DFT results

| Compound | Space group | System | Theory | V/N [Å³ per atom] | measured |
|---|---|---|---|---|---|
| cubic trivanadium silicide | - | - | MS-PBEl | 12.9 | volume = 13.03 Å³/atom (diffraction) |
| Zn3CdSe2Te2 | Pm | -2.4% isotropic strain within the (010) plane | HSE06 hybrid DFT | 26.7 | - |